Calculated properties

DFT-r2SCAN gives NaLuSn (Pnma) a crystal density of 5.92 g/cm³, a signed distance to the hull of all other phases (positive above) of 111 meV per atom and a cohesive energy E_c of 3.29 eV/atom.
r2SCAN+D3 predicts that Na3VO4 (I-42m) has a total magnetic moment per atom of 0.0 Bohr magnetons per atom.
r2SCAN+rVV10 predicts that AuCuCs2Br6 (I4/mmm) has a volume of 31 A^3/atom.
DFT-r2SCAN gives NaAsF6 (Fm-3m) a crystal density of 2.74 g/cm³, a signed distance to the hull of all other phases (positive above) of 10 meV per atom and a cohesive energy E_c of 3.73 eV/atom.
DFT-r2SCAN gives CuTiH (P4/nmm) a maximum on-site magnetic moment of 0.32 Bohr magnetons, a J_s of 0.00 T, a magnitude of the spin polarisation P at the Fermi energy of 0.0 % and an energy gain of the FM state over the most stable alternative spin configuration of -7 meV per magnetic atom.
DFT-PBE predicts that CaMnAs2 (P21/m) has a crystal density of 4.89 g/cm³, a signed distance to the hull of all other phases (positive above) of -8 meV per atom, a cohesive energy E_c of 3.62 eV/atom and a density of states at the Fermi level of 0.13 per eV per atom.
r2SCAN+rVV10 predicts that HgAgBr3 (Cm) has a volume of 29 A^3/atom.
DFT-r2SCAN gives rhombohedral cadmium metatitanate a volume of 12 A^3/atom. When it is measured, the volume is 11.85 Å³/atom (diffraction).
r2SCAN+U gives MnFeO2(OH)2 (Fdd2) a total magnetic moment per atom of 0.1 Bohr magnetons per atom.
r2SCAN+U predicts that Mo11K5O31 (P2) (remark: the magnetic order is undecided) has a total magnetic moment per atom of 0.1 Bohr magnetons per atom.
DFT-r2SCAN gives KCuC2N2 (R-3m) an E_form of -0.1 eV/atom.
DFT-PBE predicts that PtCs6Te2 (Fm-3m) has an E_form of -0.6 eV/atom.